Within Boltzmann equation in PET-MAD, on a structure that the potential relaxed and DFT didn't, CdTe (F-43m) (temperature: 300) is found to have a coherence fraction κ_C/κ_L at 300 K (MLIP, BTE) of 2.10 %, a τ_4ph⁻¹/τ_tot⁻¹ for heat-carrying phonons at T = 300 K (machine-learned potential, Boltzmann equation) of 37.3 %, a phonon mean-free-path at a normalised accumulated thermal conductivity of 0.5 at 300 K (Peierls–Boltzmann equation, ML interatomic potential) of 174.1 nm, a lattice thermal conductivity κ_a at 300 K (Boltzmann transport, ML potential) of 5.61 W/(m K), a b-axis lattice thermal conductivity at 300 K (machine-learned interatomic potential, phonon BTE) of 5.61 W/(m K) and a lattice thermal conductivity along the c axis at 300 K (BTE, MLIP) of 5.61 W/(m K). Experimentally, it has a thermal conductivity of 6.3 W/(m K) (cubic, 300 K) and a thermal conductivity of 7.5 W/(m K) (300 K).
Ho₂TeSe₂ (Immm) (temperature: 300) was studied in Boltzmann equation in PET-OMat, on a structure that the potential relaxed and DFT didn't, where its coherence fraction κ_C/κ_L at 300 K (MLIP, BTE) equals 2.73 %, its τ_4ph⁻¹/τ_tot⁻¹ for heat-carrying phonons at T = 300 K (machine-learned potential, Boltzmann equation) equals 19.3 %, its phonon mean-free-path at a normalised accumulated thermal conductivity of 0.5 at 300 K (Peierls–Boltzmann equation, ML interatomic potential) equals 20.9 nm, its lattice thermal conductivity κ_a at 300 K (Boltzmann transport, ML potential) equals 3.42 W/(m K), its b-axis lattice thermal conductivity at 300 K (machine-learned interatomic potential, phonon BTE) equals 3.34 W/(m K) and its lattice thermal conductivity along the c axis at 300 K (BTE, MLIP) equals 1.57 W/(m K).
Within Boltzmann equation in PET-MAD, on a structure that the potential relaxed and DFT didn't, Mg₃N₂ (Ia-3) (temperature: 300, grain: 50) is found to have a coherence fraction κ_C/κ_L at 300 K (MLIP, BTE) of 8.02 %, a τ_4ph⁻¹/τ_tot⁻¹ for heat-carrying phonons at T = 300 K (machine-learned potential, Boltzmann equation) of 1.8 %, a phonon mean-free-path at a normalised accumulated thermal conductivity of 0.5 at 300 K (Peierls–Boltzmann equation, ML interatomic potential) of 68.6 nm, a lattice thermal conductivity κ_a at 300 K (Boltzmann transport, ML potential) of 14.23 W/(m K), a b-axis lattice thermal conductivity at 300 K (machine-learned interatomic potential, phonon BTE) of 14.23 W/(m K) and a lattice thermal conductivity along the c axis at 300 K (BTE, MLIP) of 14.23 W/(m K).
ZrS₂ (P-3m1) (temperature: 300) was studied in Boltzmann equation in PET-OMAD, on a structure that the potential relaxed and DFT didn't, where its coherence fraction κ_C/κ_L at 300 K (MLIP, BTE) equals 1.00 %, its τ_4ph⁻¹/τ_tot⁻¹ for heat-carrying phonons at T = 300 K (machine-learned potential, Boltzmann equation) equals 8.0 %, its phonon mean-free-path at a normalised accumulated thermal conductivity of 0.5 at 300 K (Peierls–Boltzmann equation, ML interatomic potential) equals 49.2 nm, its lattice thermal conductivity κ_a at 300 K (Boltzmann transport, ML potential) equals 15.41 W/(m K), its b-axis lattice thermal conductivity at 300 K (machine-learned interatomic potential, phonon BTE) equals 15.41 W/(m K) and its lattice thermal conductivity along the c axis at 300 K (BTE, MLIP) equals 1.84 W/(m K). As measured, ZrS2 (P-3m1) has a thermal conductivity of 2.22 W/(m K).
Within Boltzmann equation in PET-MAD, on a structure that the potential relaxed and DFT didn't, SnO₂ (P4₂/mnm) (temperature: 300) is found to have a coherence fraction κ_C/κ_L at 300 K (MLIP, BTE) of 0.00 %, a τ_4ph⁻¹/τ_tot⁻¹ for heat-carrying phonons at T = 300 K (machine-learned potential, Boltzmann equation) of 4.0 %, a phonon mean-free-path at a normalised accumulated thermal conductivity of 0.5 at 300 K (Peierls–Boltzmann equation, ML interatomic potential) of 67.4 nm, a lattice thermal conductivity κ_a at 300 K (Boltzmann transport, ML potential) of 37.51 W/(m K), a b-axis lattice thermal conductivity at 300 K (machine-learned interatomic potential, phonon BTE) of 37.51 W/(m K) and a lattice thermal conductivity along the c axis at 300 K (BTE, MLIP) of 59.07 W/(m K). As measured, it has a thermal conductivity of 55 W/(m K) (rutile, in the basal plane) and a thermal conductivity of 98 W/(m K) (along c, 300 K).
Within Boltzmann equation in PET-MAD, on a structure that the potential relaxed and DFT didn't, Ca₄TeSe₃ (R3m) (temperature: 300, grain: 20) is found to have a coherence fraction κ_C/κ_L at 300 K (MLIP, BTE) of 1.94 %, a τ_4ph⁻¹/τ_tot⁻¹ for heat-carrying phonons at T = 300 K (machine-learned potential, Boltzmann equation) of 12.3 %, a phonon mean-free-path at a normalised accumulated thermal conductivity of 0.5 at 300 K (Peierls–Boltzmann equation, ML interatomic potential) of 22.6 nm, a lattice thermal conductivity κ_a at 300 K (Boltzmann transport, ML potential) of 4.58 W/(m K), a b-axis lattice thermal conductivity at 300 K (machine-learned interatomic potential, phonon BTE) of 4.58 W/(m K) and a lattice thermal conductivity along the c axis at 300 K (BTE, MLIP) of 2.02 W/(m K).
chalcopyrite MgSiAs₂ (I-42d) (temperature: 300) was studied in Boltzmann equation in PET-MAD, on a structure that the potential relaxed and DFT didn't, where its coherence fraction κ_C/κ_L at 300 K (MLIP, BTE) equals 0.55 %, its τ_4ph⁻¹/τ_tot⁻¹ for heat-carrying phonons at T = 300 K (machine-learned potential, Boltzmann equation) equals 10.7 %, its phonon mean-free-path at a normalised accumulated thermal conductivity of 0.5 at 300 K (Peierls–Boltzmann equation, ML interatomic potential) equals 252.3 nm, its lattice thermal conductivity κ_a at 300 K (Boltzmann transport, ML potential) equals 25.33 W/(m K), its b-axis lattice thermal conductivity at 300 K (machine-learned interatomic potential, phonon BTE) equals 25.33 W/(m K) and its lattice thermal conductivity along the c axis at 300 K (BTE, MLIP) equals 25.62 W/(m K).
normal spinel MgAl₂O₄ (temperature: 300) was studied in Boltzmann equation in PET-MAD, on a structure that the potential relaxed and DFT didn't, where its coherence fraction κ_C/κ_L at 300 K (MLIP, BTE) equals 3.41 %, its τ_4ph⁻¹/τ_tot⁻¹ for heat-carrying phonons at T = 300 K (machine-learned potential, Boltzmann equation) equals 2.5 %, its phonon mean-free-path at a normalised accumulated thermal conductivity of 0.5 at 300 K (Peierls–Boltzmann equation, ML interatomic potential) equals 70.1 nm, its lattice thermal conductivity κ_a at 300 K (Boltzmann transport, ML potential) equals 33.59 W/(m K), its b-axis lattice thermal conductivity at 300 K (machine-learned interatomic potential, phonon BTE) equals 33.59 W/(m K) and its lattice thermal conductivity along the c axis at 300 K (BTE, MLIP) equals 33.59 W/(m K). As measured, it has a thermal conductivity of 14.6 W/(m K) (spinel, 298 K) and a thermal conductivity of 15 W/(m K) (ceramic).
Y6WO12 (R-3) (temperature: 300) was studied in Boltzmann equation in PET-MAD, on a structure that the potential relaxed and DFT didn't, where its coherence fraction κ_C/κ_L at 300 K (MLIP, BTE) equals 13.21 %, its τ_4ph⁻¹/τ_tot⁻¹ for heat-carrying phonons at T = 300 K (machine-learned potential, Boltzmann equation) equals 6.7 %, its phonon mean-free-path at a normalised accumulated thermal conductivity of 0.5 at 300 K (Peierls–Boltzmann equation, ML interatomic potential) equals 24.6 nm, its lattice thermal conductivity κ_a at 300 K (Boltzmann transport, ML potential) equals 3.77 W/(m K), its b-axis lattice thermal conductivity at 300 K (machine-learned interatomic potential, phonon BTE) equals 3.77 W/(m K) and its lattice thermal conductivity along the c axis at 300 K (BTE, MLIP) equals 5.23 W/(m K).
Within Boltzmann equation in PET-MAD, on a structure that the potential relaxed and DFT didn't, GaSe (P63mc) (temperature: 300, grain: 20) is found to have a coherence fraction κ_C/κ_L at 300 K (MLIP, BTE) of 0.00 %, a τ_4ph⁻¹/τ_tot⁻¹ for heat-carrying phonons at T = 300 K (machine-learned potential, Boltzmann equation) of 8.0 %, a phonon mean-free-path at a normalised accumulated thermal conductivity of 0.5 at 300 K (Peierls–Boltzmann equation, ML interatomic potential) of 169.5 nm, a lattice thermal conductivity κ_a at 300 K (Boltzmann transport, ML potential) of 30.16 W/(m K), a b-axis lattice thermal conductivity at 300 K (machine-learned interatomic potential, phonon BTE) of 30.16 W/(m K) and a lattice thermal conductivity along the c axis at 300 K (BTE, MLIP) of 1.28 W/(m K). In the lab, GaSe (P-6m2) shows a thermal conductivity of 16.2 W/(m K) (single crystal, in the basal plane, 300 K, read from curves of Guseinov & Rasulov 1966) and a thermal conductivity of 2 W/(m K) (single crystal, along c, 300 K, read from curves of Guseinov & Rasulov 1966).
Within Boltzmann equation in PET-MAD, on a structure that the potential relaxed and DFT didn't, Ca2Sn3O8 (C2/m) (temperature: 300) is found to have a coherence fraction κ_C/κ_L at 300 K (MLIP, BTE) of 2.81 %, a τ_4ph⁻¹/τ_tot⁻¹ for heat-carrying phonons at T = 300 K (machine-learned potential, Boltzmann equation) of 3.0 %, a phonon mean-free-path at a normalised accumulated thermal conductivity of 0.5 at 300 K (Peierls–Boltzmann equation, ML interatomic potential) of 67.5 nm, a lattice thermal conductivity κ_a at 300 K (Boltzmann transport, ML potential) of 7.05 W/(m K), a b-axis lattice thermal conductivity at 300 K (machine-learned interatomic potential, phonon BTE) of 11.57 W/(m K) and a lattice thermal conductivity along the c axis at 300 K (BTE, MLIP) of 11.51 W/(m K).
MgSiN₂ (Pna2₁) (temperature: 300) was studied in Boltzmann equation in PET-MAD, on a structure that the potential relaxed and DFT didn't, where its coherence fraction κ_C/κ_L at 300 K (MLIP, BTE) equals 0.69 %, its τ_4ph⁻¹/τ_tot⁻¹ for heat-carrying phonons at T = 300 K (machine-learned potential, Boltzmann equation) equals 2.0 %, its phonon mean-free-path at a normalised accumulated thermal conductivity of 0.5 at 300 K (Peierls–Boltzmann equation, ML interatomic potential) equals 181.2 nm, its lattice thermal conductivity κ_a at 300 K (Boltzmann transport, ML potential) equals 46.37 W/(m K), its b-axis lattice thermal conductivity at 300 K (machine-learned interatomic potential, phonon BTE) equals 49.85 W/(m K) and its lattice thermal conductivity along the c axis at 300 K (BTE, MLIP) equals 49.44 W/(m K).
Within Boltzmann equation in PET-MAD, on a structure that the potential relaxed and DFT didn't, Lu₃ScO₆ (R-3) (temperature: 300, grain: 20) is found to have a coherence fraction κ_C/κ_L at 300 K (MLIP, BTE) of 3.40 %, a τ_4ph⁻¹/τ_tot⁻¹ for heat-carrying phonons at T = 300 K (machine-learned potential, Boltzmann equation) of 3.0 %, a phonon mean-free-path at a normalised accumulated thermal conductivity of 0.5 at 300 K (Peierls–Boltzmann equation, ML interatomic potential) of 120.9 nm, a lattice thermal conductivity κ_a at 300 K (Boltzmann transport, ML potential) of 12.10 W/(m K), a b-axis lattice thermal conductivity at 300 K (machine-learned interatomic potential, phonon BTE) of 12.10 W/(m K) and a lattice thermal conductivity along the c axis at 300 K (BTE, MLIP) of 10.49 W/(m K).
Cd₄ZnTe₅ (I-4) (temperature: 300, grain: 20) was studied in Boltzmann equation in PET-MAD, on a structure that the potential relaxed and DFT didn't, where its coherence fraction κ_C/κ_L at 300 K (MLIP, BTE) equals 2.71 %, its τ_4ph⁻¹/τ_tot⁻¹ for heat-carrying phonons at T = 300 K (machine-learned potential, Boltzmann equation) equals 22.3 %, its phonon mean-free-path at a normalised accumulated thermal conductivity of 0.5 at 300 K (Peierls–Boltzmann equation, ML interatomic potential) equals 200.3 nm, its lattice thermal conductivity κ_a at 300 K (Boltzmann transport, ML potential) equals 4.64 W/(m K), its b-axis lattice thermal conductivity at 300 K (machine-learned interatomic potential, phonon BTE) equals 4.64 W/(m K) and its lattice thermal conductivity along the c axis at 300 K (BTE, MLIP) equals 4.27 W/(m K).
calcium ferrite-type SrIn₂O₄ (temperature: 300) was studied in Boltzmann equation in PET-MAD, on a structure that the potential relaxed and DFT didn't, where its coherence fraction κ_C/κ_L at 300 K (MLIP, BTE) equals 7.03 %, its τ_4ph⁻¹/τ_tot⁻¹ for heat-carrying phonons at T = 300 K (machine-learned potential, Boltzmann equation) equals 3.2 %, its phonon mean-free-path at a normalised accumulated thermal conductivity of 0.5 at 300 K (Peierls–Boltzmann equation, ML interatomic potential) equals 28.8 nm, its lattice thermal conductivity κ_a at 300 K (Boltzmann transport, ML potential) equals 5.35 W/(m K), its b-axis lattice thermal conductivity at 300 K (machine-learned interatomic potential, phonon BTE) equals 11.25 W/(m K) and its lattice thermal conductivity along the c axis at 300 K (BTE, MLIP) equals 5.18 W/(m K).
Within Boltzmann equation in PET-OMat, on a structure that the potential relaxed and DFT didn't, thortveitite (Sc₂Si₂O₇) (temperature: 300) is found to have a coherence fraction κ_C/κ_L at 300 K (MLIP, BTE) of 5.22 %, a τ_4ph⁻¹/τ_tot⁻¹ for heat-carrying phonons at T = 300 K (machine-learned potential, Boltzmann equation) of 11.5 %, a phonon mean-free-path at a normalised accumulated thermal conductivity of 0.5 at 300 K (Peierls–Boltzmann equation, ML interatomic potential) of 31.9 nm, a lattice thermal conductivity κ_a at 300 K (Boltzmann transport, ML potential) of 8.15 W/(m K), a b-axis lattice thermal conductivity at 300 K (machine-learned interatomic potential, phonon BTE) of 7.69 W/(m K) and a lattice thermal conductivity along the c axis at 300 K (BTE, MLIP) of 8.74 W/(m K). In experiments on it, the thermal conductivity is 9.3 W/(m K) (polycrystal, 295 K, steady-state thermoreflectance).
CNAS (Ca₃Al₃NbSi₂O₁₄) (temperature: 300) was studied in Boltzmann equation in PET-MAD, on a structure that the potential relaxed and DFT didn't, where its coherence fraction κ_C/κ_L at 300 K (MLIP, BTE) equals 48.01 %, its τ_4ph⁻¹/τ_tot⁻¹ for heat-carrying phonons at T = 300 K (machine-learned potential, Boltzmann equation) equals 9.3 %, its phonon mean-free-path at a normalised accumulated thermal conductivity of 0.5 at 300 K (Peierls–Boltzmann equation, ML interatomic potential) equals 1.4 nm, its lattice thermal conductivity κ_a at 300 K (Boltzmann transport, ML potential) equals 1.52 W/(m K), its b-axis lattice thermal conductivity at 300 K (machine-learned interatomic potential, phonon BTE) equals 1.52 W/(m K) and its lattice thermal conductivity along the c axis at 300 K (BTE, MLIP) equals 1.79 W/(m K).
Within Boltzmann equation in PET-MAD, on a structure that the potential relaxed and DFT didn't, B3 CaTe (temperature: 300) is found to have a coherence fraction κ_C/κ_L at 300 K (MLIP, BTE) of 1.14 %, a τ_4ph⁻¹/τ_tot⁻¹ for heat-carrying phonons at T = 300 K (machine-learned potential, Boltzmann equation) of 19.7 %, a phonon mean-free-path at a normalised accumulated thermal conductivity of 0.5 at 300 K (Peierls–Boltzmann equation, ML interatomic potential) of 33.2 nm, a lattice thermal conductivity κ_a at 300 K (Boltzmann transport, ML potential) of 4.42 W/(m K), a b-axis lattice thermal conductivity at 300 K (machine-learned interatomic potential, phonon BTE) of 4.42 W/(m K) and a lattice thermal conductivity along the c axis at 300 K (BTE, MLIP) of 4.42 W/(m K).
Within Boltzmann equation in PET-OMat, on a structure that the potential relaxed and DFT didn't, AgCdGaTe3 (Cm) (temperature: 300) is found to have a coherence fraction κ_C/κ_L at 300 K (MLIP, BTE) of 3.84 %, a τ_4ph⁻¹/τ_tot⁻¹ for heat-carrying phonons at T = 300 K (machine-learned potential, Boltzmann equation) of 24.0 %, a phonon mean-free-path at a normalised accumulated thermal conductivity of 0.5 at 300 K (Peierls–Boltzmann equation, ML interatomic potential) of 70.9 nm, a lattice thermal conductivity κ_a at 300 K (Boltzmann transport, ML potential) of 1.68 W/(m K), a b-axis lattice thermal conductivity at 300 K (machine-learned interatomic potential, phonon BTE) of 1.77 W/(m K) and a lattice thermal conductivity along the c axis at 300 K (BTE, MLIP) of 1.79 W/(m K).
Within Boltzmann equation in PET-MAD, on a structure that the potential relaxed and DFT didn't, α-V2O5 (Pmmn) (temperature: 300) is found to have a coherence fraction κ_C/κ_L at 300 K (MLIP, BTE) of 6.37 %, a τ_4ph⁻¹/τ_tot⁻¹ for heat-carrying phonons at T = 300 K (machine-learned potential, Boltzmann equation) of 11.8 %, a phonon mean-free-path at a normalised accumulated thermal conductivity of 0.5 at 300 K (Peierls–Boltzmann equation, ML interatomic potential) of 11.2 nm, a lattice thermal conductivity κ_a at 300 K (Boltzmann transport, ML potential) of 9.22 W/(m K), a b-axis lattice thermal conductivity at 300 K (machine-learned interatomic potential, phonon BTE) of 5.30 W/(m K) and a lattice thermal conductivity along the c axis at 300 K (BTE, MLIP) of 2.05 W/(m K). In experiments on it, the thermal conductivity is 4.4 W/(m K) (298 K).
Within Boltzmann equation in PET-MAD, on a structure that the potential relaxed and DFT didn't, La₃ScO₆ (Ia-3) (temperature: 300) is found to have a coherence fraction κ_C/κ_L at 300 K (MLIP, BTE) of 17.97 %, a τ_4ph⁻¹/τ_tot⁻¹ for heat-carrying phonons at T = 300 K (machine-learned potential, Boltzmann equation) of 4.0 %, a phonon mean-free-path at a normalised accumulated thermal conductivity of 0.5 at 300 K (Peierls–Boltzmann equation, ML interatomic potential) of 36.3 nm, a lattice thermal conductivity κ_a at 300 K (Boltzmann transport, ML potential) of 3.08 W/(m K), a b-axis lattice thermal conductivity at 300 K (machine-learned interatomic potential, phonon BTE) of 3.08 W/(m K) and a lattice thermal conductivity along the c axis at 300 K (BTE, MLIP) of 3.08 W/(m K).
Within Boltzmann equation in PET-MAD, on a structure that the potential relaxed and DFT didn't, Ga₂GeSe (I-42d) (temperature: 300, grain: 20) is found to have a coherence fraction κ_C/κ_L at 300 K (MLIP, BTE) of 1.92 %, a τ_4ph⁻¹/τ_tot⁻¹ for heat-carrying phonons at T = 300 K (machine-learned potential, Boltzmann equation) of 11.6 %, a phonon mean-free-path at a normalised accumulated thermal conductivity of 0.5 at 300 K (Peierls–Boltzmann equation, ML interatomic potential) of 94.9 nm, a lattice thermal conductivity κ_a at 300 K (Boltzmann transport, ML potential) of 8.88 W/(m K), a b-axis lattice thermal conductivity at 300 K (machine-learned interatomic potential, phonon BTE) of 8.88 W/(m K) and a lattice thermal conductivity along the c axis at 300 K (BTE, MLIP) of 8.91 W/(m K).
SnPN3 (P21) (temperature: 300) was studied in Boltzmann equation in PET-MAD, on a structure that the potential relaxed and DFT didn't, where its coherence fraction κ_C/κ_L at 300 K (MLIP, BTE) equals 0.89 %, its τ_4ph⁻¹/τ_tot⁻¹ for heat-carrying phonons at T = 300 K (machine-learned potential, Boltzmann equation) equals 8.1 %, its phonon mean-free-path at a normalised accumulated thermal conductivity of 0.5 at 300 K (Peierls–Boltzmann equation, ML interatomic potential) equals 152.7 nm, its lattice thermal conductivity κ_a at 300 K (Boltzmann transport, ML potential) equals 8.99 W/(m K), its b-axis lattice thermal conductivity at 300 K (machine-learned interatomic potential, phonon BTE) equals 14.00 W/(m K) and its lattice thermal conductivity along the c axis at 300 K (BTE, MLIP) equals 9.47 W/(m K).
Within Boltzmann equation in PET-MAD, on a structure that the potential relaxed and DFT didn't, MgIn₂O₄ (Fd-3m) (temperature: 300, grain: 50) is found to have a coherence fraction κ_C/κ_L at 300 K (MLIP, BTE) of 2.36 %, a τ_4ph⁻¹/τ_tot⁻¹ for heat-carrying phonons at T = 300 K (machine-learned potential, Boltzmann equation) of 4.0 %, a phonon mean-free-path at a normalised accumulated thermal conductivity of 0.5 at 300 K (Peierls–Boltzmann equation, ML interatomic potential) of 186.6 nm, a lattice thermal conductivity κ_a at 300 K (Boltzmann transport, ML potential) of 24.49 W/(m K), a b-axis lattice thermal conductivity at 300 K (machine-learned interatomic potential, phonon BTE) of 24.49 W/(m K) and a lattice thermal conductivity along the c axis at 300 K (BTE, MLIP) of 24.49 W/(m K).